First-principles data

Task: estimate the PBEsol result for AgAsF4 in Cmmm.
Answer: effective mass of electrons 0.87 m_0

Task: estimate the PBEsol result for ZrPt3Si3Ge in Pm (+2% biaxial strain in (001), no Poisson relaxation).
Answer: mean nearest-neighbour distance 2.506 angstrom, minimum first-shell distance around Zr 2.680 angstrom and longest Zr–neighbour distance in the first coordination sphere 3.424 angstrom

Task: estimate the SevenNet-0 (machine-learned potential) result for Mo5CrN6 in C2/m (-3% biaxial strain in (001), no Poisson relaxation).
Answer: strain energy 42.35 meV atom⁻¹ and mean in-plane stress σ_∥ (positive = tensile) -23.96 GPa

Task: estimate the r2SCAN result for NiCu2Al2 in R3m (at the lattice parameters of AgCu2Al2).
Answer: density of states within about 0.2 eV of the Fermi energy 0.486 states/eV per atom

Q: What does PBE give for Sn3SiGe4 in Cm (-0.5% (001) biaxial strain)?
A: The volume is 27.7 Å^3/atom.

Q: What does r2SCAN give for SnO2 in Fd-3m?
A: The volume is 28.8 Å^3/atom.
Measurements on SnO2 (P42/mnm) find a volume of 11.91 Å³/atom (diffraction).

Q: What does PET-OMat-S+D3(BJ) (machine-learned potential) give for Sc4InN5 in I4/mmm (+3% uniaxial strain along [110])?
A: The strain energy is 9.492 meV atom⁻¹ and the longitudinal stress in uniaxial tension (+) or compression (−) is 8.354 GPa.

Task: estimate the PBE result for MnFePdNi5 in P4/mmm.
Answer: density of states within about 0.2 eV of the Fermi energy 0.667 states/eV per atom, near-E_F spin polarization -38.75 % and maximum spin magnetic moment on a single atom 3.445 Bohr magnetons